We ran PET-OMat-S (machine-learned potential) on cubic BaF2 in Fm-3m (remark: without LO-TO splitting) and found that its highest zone-center phonon frequency is 236 cm-1. Experiment gives BaF2 (Fm-3m) a highest zone-centre phonon of 240.9 cm⁻¹ (fluorite, single crystal, 300 K, Raman spectroscopy).
We ran PBE+U on Ca2GdBiO6 in Fm-3m and found that its largest spin moment on one atom is 6.830 μB.
We ran r2SCAN meta-GGA on a 2D form of HgGaSSe (+1% biaxial strain in its plane) (remark: doubtful) and found that its work function is 6.2 eV.
When Hf3Ti4N7 in R-3m (at 8 GPa) is calculated with PET-OMAD-S (machine-learned potential), the volume is 10 Å³/atom.
When Cu2Nb4O11 in C2/m is calculated with GGA-PBEsol (remark: doubtful), the mean electron effective mass is 1.52 m_e.
When BaSeO4 (barium selenate) in F-43m (on the lattice of BaSO4) is calculated with GGA-PBEsol, the mean distance to the nearest neighbour is 1.859 Å and the mean distance from the Se site to its 4 nearest neighbours is 1.632 Å.
We ran optB88-vdW on 2H-SiGe and found that its bulk modulus is 71 GPa.
We ran GGA-PBEsol on NiCoIrAl3 in P4mm and found that its density of states within about 0.2 eV of the Fermi level is 0.395 states/eV per atom, its spin polarisation near the Fermi level is 19.40 % and its largest spin moment on one atom is 0.475 μB.
When MnCrP8 in C2 is calculated with PET-OMat-S (machine-learned potential), the bulk modulus is 124 GPa.
When WB4 in Immm is calculated with GGA-PBEsol, the volume is 8 Å³/atom. In the lab, WB4 (P63/mmc) shows a volume of 7.42 Å³/atom (diffraction).
We ran GGA-PBE on PtTaRu2 in Fm-3m (remark: without LO-TO splitting) and found that its highest zone-center phonon frequency is 128 cm-1.
When NbWVSi6 in Fmm2 is calculated with GGA-PBEsol, the density is 6.787 g/cm³, the mean distance to the nearest neighbour is 2.587 Å, the lattice constant a is 4.525 Å, the lattice constant b is 7.922 Å, the lattice constant c is 13.55 Å and the mean distance from the V site to its 10 nearest neighbours is 2.610 Å.
When SrSnO3 in P4/mbm is calculated with rigid-ion Morse (force field), the volume is 13 Å³/atom. In the lab, SrSnO3 (Pnma) shows a volume of 13.07 Å³/atom (diffraction).
We ran GGA-PBE on MnFeAlSb in P21 (+1.5% uniaxial strain along [001]) and found that its computed band gap is 0.0 eV.
When AlB3N4 in Imm2 is calculated with PBE+D3(BJ) (remark: doubtful), the mean electron effective mass is 0.95 m_e.
We ran GGA-PBE on NaVSe2 in R-3m and found that its density of states at the Fermi level is 1.559 states/eV per atom, its mean Fermi velocity is 0.994 10⁵ m/s, its spin polarisation near the Fermi level is 100 % and its largest spin moment on one atom is 1.853 μB.